Simulation summary

compound	space group	system	theory	remark	result	observed
LiScS2	R-3m, no. 166	(0001) in-plane biaxial strain of -1%	DFT-PBEsol	-	strain normal to the (0001) plane 0.592 %	-
WPt6Al6	Cm, no. 8	-3% (001) biaxial strain, out-of-plane dimension fixed	DFT-PBEsol	-	mean distance to the nearest neighbour 2.484 Å; shortest distance from W to its first shell of neighbours 2.571 Å; longest distance from W to its first shell of neighbours 3.290 Å	-
TiSnS3Te	P3m1, no. 156	-	PBE+D3(BJ)	-	lattice constant a 3.606 Å; lattice constant c 11.96 Å; density 4.812 g/cm³; mean distance to the nearest neighbour 2.550 Å; shortest distance from Sn to its first shell of neighbours 2.565 Å; longest distance from Sn to its first shell of neighbours 2.570 Å	-
LiMgAgSn	F-43m, no. 216	-	WC	-	volume 18.5 Å³ per atom	-
Hf4Ti2C3N3	Pm, no. 6	-	PET-OMAD-S (machine-learned potential)	-	energy of formation -1.50 eV per atom	-
wurtzite gallium(III) antimonide	-	-	DFT-HSE06	-	computed smallest direct gap 0.631 eV	GaSb (P63mc): band gap 0.84 eV (nanostructure, monochromated valence EELS onset)
NaMnVF6	P42nm, no. 102	-	DFT-r2SCAN	-	lattice constant a 4.847 Å; lattice constant c 9.708 Å; density 3.536 g/cm³; mean distance to the nearest neighbour 1.992 Å; shortest distance from F to its first shell of neighbours 1.933 Å; longest distance from F to its first shell of neighbours 2.495 Å	-
cubic gallium(III) nitride	-	(001) in-plane biaxial strain of +1.5%	PBE+D3(BJ)	-	computed smallest direct gap 1.387 eV	unstrained GaN (β, F-43m): band gap 3.23 eV (300 K, direct)
L12 Pt3In	Pm-3m, no. 221	-	DFT-r2SCAN	-	bulk modulus 221 GPa	-
AlInMnNi	P4/mmm, no. 123	+3% (001) biaxial strain, out-of-plane dimension fixed	DFT-PBEsol	-	density of states within about 0.2 eV of the Fermi level 0.580 states/eV per atom; spin polarisation near the Fermi level -1.38 %; largest spin moment on one atom 2.780 μB; energy relative to the unstrained cell 18.46 meV/atom; mean in-plane stress, positive in tension 6.544 GPa	-
Ba2ZrSnO6	P4/mmm, no. 123	+2.4% (001) biaxial strain, out-of-plane dimension fixed	DFT-r2SCAN	-	hole mass (harmonic mean over directions) 1.447 m_e	-
Os4GeSi3	R3	-1.5% biaxial strain in the (11-20) plane	mBJ	doubtful	hole mass (harmonic mean over directions) 1.125 m_e	-
Mg3ZnS3Se	Pmm2, no. 25	-3% (001) biaxial strain, out-of-plane dimension fixed	HSE06@PBE	-	computed band gap 3.84 eV	-
SnSSe	P-3m1, no. 164	(0001) in-plane biaxial strain of +1%	r²SCAN+rVV10	-	mean electron mass 0.33 electron masses	-
β-quartz silicon dioxide	-	-	HSE06+D3(BJ)-ATM	-	computed band gap 7.50 eV	SiO2 (phase not stated): band gap 9.0 eV (300 K)
YAlN2	Ima2	-	DFT-PBE	-	density 4.161 g/cm³; mean distance to the nearest neighbour 2.010 Å; lattice constant a 6.842 Å; lattice constant b 6.943 Å; lattice constant c 9.672 Å	-
BiIn3Se2Te4	Cm	-	DFT (LDA)	doubtful: it includes the strain energy of another functional's geometry	energy of formation -0.32 eV per atom	-
BaAl4	I4/mmm, no. 139	-	PET-OMat-S (machine-learned potential)	-	energy of formation -0.24 eV per atom	formation enthalpy -28 kcal/mol, or -0.243 eV/atom (298 K)
K2MgGeO4	F-43m, no. 216	-	MACE-MPA-0 (machine-learned potential)	-	volume 18.9 Å³ per atom	-
Ag2In2GeS6	Cc, no. 9	[010]–[001] shear strain: +3.38%	DFT (LDA)	-	mean electron mass 0.16 electron masses	-
Al4PAs2Sb	Pmm2, no. 25	-	GFN1-xTB (tight binding)	without LO-TO splitting	top optical phonon 415 cm⁻¹	-
ordered W0.75Mo0.25S2	-	freestanding sheet, in-plane uniaxial ε = -2%, ⊥ shortest lattice translation	MACE-MPA-0 (machine-learned potential)	-	energy relative to the unstrained cell 5.453 meV/atom; uniaxial stress, positive in tension -3.014 N/m	-
Bi2RuScO6	R3, no. 146	at the lattice parameters of Bi2RuFeO6	DFT (LDA)	-	computed band gap 0.00 eV	-
TiSiO4	C2	-	rigid-ion Morse (force field)	-	volume 20.0 Å³ per atom	-